DFT results

When a (20-23)-oriented surface of ruthenium (Ru) (#194) (unreconstructed, terrace ending in a close pair of planes, vicinal to (10-11), lowest-energy edge termination in PBEsol, whose least coordinated atom is Ru with 7 neighbours) is calculated with LDA on rescaled PBEsol geometries (remark: not checked against measurements), the E_vac − E_F is 5.08 eV. In experiments on Ru (hexagonal close packed, P63/mmc), the work function is 4.71 eV.

When the (110) surface of IrSi (Pnma) (outer planes as cut: Si/Si/Ir2/Si at depths of 0.0/0.4/0.9/1.4 Å, axes: 5.6 × 3.3 × 6.3 Å) is calculated with RPBE//rev-vdW-DF2 (remark: not checked against measurements), the E_vac − E_F is 4.54 eV. In experiments on IrSi (Pnma), the work function is 5.08 eV (photoemission in UHV).

We ran optB88-vdW//rev-vdW-DF2 on a (213)-oriented surface of diplatinum silicide (Pt2Si) (#139) (outer planes as cut: Pt/Pt/Si/Pt at depths of 0.0/0.7/1.0/1.3 Å, axes: 4.0 × 4.0 × 6.0 Å) (remark: not checked against measurements) and found that its E_vac − E_F is 5.13 eV. Experiment gives Pt2Si (I4/mmm) a work function of 5.6 eV.

When a (021)-oriented surface of nickel disilicide (NiSi2) (fluorite structure, unreconstructed, terrace ending in a whole Si-Ni-Si layer, vicinal to (111), second lowest-energy edge termination in PBEsol at midway chemical potentials, whose least coordinated atom is Ni with 4 neighbours, with 1 fewer Si atom per period than the crystal and its terraces would have) is calculated with DFT (PBEsol) (remark: not checked against measurements), the E_vac − E_F is 4.51 eV.

We ran RPBE//rev-vdW-DF2 on a (11-21)-oriented surface of niobium disilicide (NbSi2) (#181) (outer planes as cut: NbSi/Si/NbSi2/NbSi at depths of 0.0/0.1/0.4/0.8 Å) (remark: not checked against measurements) and found that its E_vac − E_F is 4.20 eV. When NbSi2 (P6222) is measured, the work function is 4.19 eV (298 K).

We ran DFT (PBEsol) on a (354)-oriented surface of copper (Cu) (#225) (unreconstructed, vicinal to (111)) (remark: not checked against measurements) and found that its E_vac − E_F is 4.69 eV. When Cu (Fm-3m) is measured, the work function is 4.48 eV (approximate, photoelectric threshold).

When the (4 3 -1) surface of NiAl (Pm-3m) (unreconstructed, vicinal to (110)) is calculated with LDA on rescaled PBEsol geometries (remark: not checked against measurements), the E_vac − E_F is 4.83 eV.

We ran LDA on rescaled PBEsol geometries on the (553) surface of CoSi2 (fluorite structure, unreconstructed, terrace ending in a whole Si-Co-Si layer, vicinal to (111), second lowest-energy edge termination in PBEsol at midway chemical potentials, whose least coordinated atom is Si with 4 neighbours, with 1 more Si atom per period than the crystal and its terraces would have) (remark: not checked against measurements) and found that its E_vac − E_F is 5.29 eV.

When a (111)-oriented surface of hafnium monosilicide (HfSi) (#62) (outer planes as cut: Si/Hf/Si/Si at depths of 0.0/0.1/0.8/1.2 Å, axes: 6.9 × 3.8 × 5.2 Å) is calculated with r2SCAN+rVV10//rev-vdW-DF2 (remark: not checked against measurements), the E_vac − E_F is 4.22 eV.

We ran DFT (PBEsol) on the (5 4 -1)-oriented surface of molybdenum (Mo) (#229) (unreconstructed, vicinal to (110)) (remark: not checked against measurements) and found that its E_vac − E_F is 4.47 eV.

We ran r2SCAN+rVV10//rev-vdW-DF2 on the (110) surface of RuAl (Pm-3m) (remark: not checked against measurements) and found that its E_vac − E_F is 4.83 eV.

We ran rev-vdW-DF2 on the (101) surface of Mo5Si3 (I4/mcm) (outer planes as cut: Mo/Mo/Si/Mo at depths of 0.0/0.7/1.1/1.3 Å, axes: 9.7 × 9.7 × 4.9 Å) (remark: not checked against measurements) and found that its E_vac − E_F is 4.46 eV.

When the (111) surface of RhSi (Pnma) (outer planes as cut: Rh/Rh/Si/Rh at depths of 0.0/0.2/1.1/1.2 Å, axes: 5.6 × 3.1 × 6.4 Å) is calculated with optB88-vdW//rev-vdW-DF2 (remark: not checked against measurements), the E_vac − E_F is 4.73 eV.

We ran RPBE on Co(0001) with one in four surface atoms substituted by Au (remark: the added element's arrangement is assumed) and found that its E_vac − E_F is 4.99 eV.

When Ir(111) with one in four surface atoms substituted by Ta is calculated with RPBE (remark: the added element's arrangement is assumed), the E_vac − E_F is 5.11 eV.

When W(110) with one in four surface atoms substituted by Pd is calculated with DFT (PBEsol) (remark: the added element's arrangement is assumed), the E_vac − E_F is 4.83 eV.

When a (201)-oriented surface of cobalt monosilicide (CoSi) (#198) (outer planes as cut: Co/Co/Co/Co at depths of 0.0/0.2/0.6/0.7 Å) is calculated with optB88-vdW//rev-vdW-DF2 (remark: not checked against measurements), the E_vac − E_F is 4.63 eV. In the lab, CoSi (P213) shows a work function of 4.87 eV (polycrystal).

When a (021)-oriented surface of zirconium disilicide (ZrSi2) (#63) (outer planes as cut: Si/Zr/Zr/Si at depths of 0.0/0.7/0.9/1.6 Å, axes: 3.7 × 14.8 × 3.7 Å) is calculated with optB88-vdW//rev-vdW-DF2 (remark: not checked against measurements), the E_vac − E_F is 4.11 eV. In experiments on ZrSi2 (Cmcm), the work function is 3.95 eV.

When the (3 2 -1)-oriented surface of molybdenum disilicide (MoSi2) (C11b structure, unreconstructed, vicinal to (110), third lowest-energy edge termination in PBEsol at midway chemical potentials, whose least coordinated atom is Mo with 5 neighbours, with 1 fewer Si atom per period than the crystal and its terraces would have) is calculated with r2SCAN+rVV10 on rescaled PBEsol geometries (remark: not checked against measurements), the E_vac − E_F is 3.84 eV.